Computed values

| Formula | Symmetry | System | Functional | Remark | Result | experiment |
|---|---|---|---|---|---|---|
| BC₈ | - | freestanding sheet, middle pair | RPBE | doubtful | total magnetic moment per cell 0.221 μB; maximum spin magnetic moment on a single atom 0.031 μB | - |
| wurtzite CdSe | P63mc | - | PBE | - | theoretical electronic band gap 0.65 eV | band gap 1.74 eV (α, 298 K) |
| In₃Ga₂P₃As₂ | Imm2 | - | PBEsol | - | mean atomic volume 24.2 Å3/atom | - |
| BiSbSe₂Te | R3m | neutral vacant Te site, 35-atom cell | HSE06@PBE | - | theoretical widest band gap in the vicinity of the Fermi level 0.675 eV; theoretical energy gap between occupied and unoccupied states 0.675 eV | undoped BiSbSe2Te (alloy, R-3m): band gap 0.26 eV (5 K, onset of infrared transmittance) |
| cochromite (CoCr₂O₄) | - | - | PBE | not the ground state | crystallographic density D_x 5.072 g/cm^3; mean NN distance 1.992 Å; a 8.408 Å; mean nearest-neighbour (NN) distance of chromium for a coordination number of 6 2.012 Å | density 5.14 g/cm³ (298 K), a = 8.332 Å (spinel, X-ray diffraction) |
| GeBiSbTe4 | R3m | sheet, 1 layer | HSEsol | - | theoretical min. direct gap 1.269 eV | bulk GeBiSbTe4 (trigonal, R-3m): band gap 0.2 eV |
| 2H-WTe₂ | P6₃/mmc | freestanding sheet, 3 layers | HSE06@PBE | - | theoretical min. direct gap 1.578 eV | - |
| orthorhombic MgSiN2 | Pna21 | (010) surface, 9.7 Å film | optB88-vdW | - | ionization potential (IP) 5.59 eV | - |
| Ge₃Si (101̄0) surface | P6₃mc | 13.7 Å film, hydrogen-capped | LDA | doubtful: it includes the strain energy of another functional's geometry | surface energy referenced to the bulk and molecular H₂ 0.158 J m-2 | - |
| AuGa2 | Fm-3m | (110) surface, 8.8 Å film | PBE+D3 | - | theoretical electronic band gap 0.00 eV | bulk AuGa2 (CaF2 type, Fm-3m): band gap 0 eV (a metal, no gap) |
| AgCu2Sn | Ama2 | - | PET-OMat-S (machine-learned potential) | - | B_0 91 GPa | - |
| Mg₂Cd₂HgTeSe₄ (100) surface | C2 | 14.5 Å film | optB88-vdW | doubtful: it includes the strain energy of another functional's geometry | specific surface energy 0.79 J m-2 | - |
| Mo2Se3Te | P3m1 | neutral Mo-on-Se antisite (site 1 of 3), 24-atom cell, from the pure elements | r2SCAN+rVV10 | doubtful: it includes the strain energy of another functional's geometry | E_form 4.90 eV | - |
| Hf₂CSn MAX phase | P6₃/mmc | substitutional Pb on the Sn site, 12.5% Pb | r2SCAN | - | a 3.337 Å; c-axis length 14.39 Å; mean dopant–neighbour distance over the 12 closest atoms 3.210 Å; relative variation of the volume per atom 0.491 % | - |
| CdSnMoO₆ | P312 | - | PBE | - | mean atomic volume 13.3 Å3/atom | - |
| GaBP2 | P3m1 | (11-20) surface, 3.5 Å film | WC | - | E_vac − E_CBM 4.27 eV | - |
| Ta₂AsPO₁₀ | C2 | - | r2SCAN | - | formation energy per atom -2.53 eV per atom | - |
| TaW | Cmmm | - | PBEsol | - | near-Fermi-level density of states (DOS, window half-width ≈ 0.2 eV) 0.753 states/eV per atom; average Fermi velocity 6.365 10⁵ m/s | - |
| Al₄GaP₃As₂ | Cm | - | PBEsol | - | orientationally averaged effective hole mass (harmonic average) 0.348 m_e | - |
| ZrSSe | P3̄m1 | freestanding sheet, 2 layers | LDA (VWN) | - | theoretical electronic band gap 0.45 eV | ZrSSe (P-3m1): band gap 1.46 eV (single crystal, n-type, approximate) |
| SiSSe | P3m1 | substitutional Sb on the Si site, 1 in 9 | HSEsol | doubtful | total magnetic moment per cell 0.000 μB; maximum spin magnetic moment on a single atom 0.000 μB | - |
| GeSi₆C₆Sn | Cm | neutral vacant Si site (site 3 of 6), 42-atom cell | r2SCAN | - | near-Fermi-level density of states (DOS, window half-width ≈ 0.4 eV) 0.168 states/eV per atom | - |
| RhAl₃ (111) surface | Pm3̄m | 6.7 Å film | WC | - | workfunction 4.45 eV | - |
| LaYGeI₂ | R3m | - | PBE+D3(BJ) | - | a 4.308 Å; c-axis length 31.73 Å; crystallographic density D_x 5.413 g/cm^3; mean NN distance 3.056 Å; avg. interlayer spacing 10.58 Å | - |
| BiSbSe3 | R3m | sheet, 2 layers | PET-OMat-S+D3(BJ) (machine-learned potential) | - | cleavage energy 0.37 J m-2 | - |
| WMo₃N₄ | P6̄m2 | neutral vacant N site (next to 3 Mo and 3 W), 32-atom cell | PBE | - | near-Fermi-level density of states (DOS, window half-width ≈ 0.4 eV) 0.440 states/eV per atom | - |
| MnP-type MoAs | - | - | PBEsol | - | near-Fermi-level density of states (DOS, window half-width ≈ 0.2 eV) 0.574 states/eV per atom | - |
| monoclinic InGaO₃ (100) surface | C2/m | 12.9 Å film | PBE | - | E_vac − E_CBM 4.99 eV | - |
| SnGe3 | P3m1 | P substituting for Ge (site 3 of 9), 1 in 27 | PBEsol | doubtful | substitution energy E_sub 0.48 eV | - |
| diamond cubic Si (110) surface | Fd3̄m | 13.6 Å film, hydrogen-capped | rev-vdW-DF2 | - | E_vac − E_CBM 3.67 eV | - |
| hexagonal TaSi₂ (0001) surface | - | 8.8 Å film | r2SCAN | - | near-Fermi-level density of states (DOS, window half-width ≈ 0.2 eV) 0.699 states/eV per atom | - |
| TiMoS₄ | Pm | - | PBE+D3(BJ) | - | a 5.634 Å; b 3.200 Å; c-axis length 6.055 Å; crystallographic density D_x 4.346 g/cm^3; mean NN distance 2.398 Å; angle between the a and c axes of the conventional cell 107.8 degrees | - |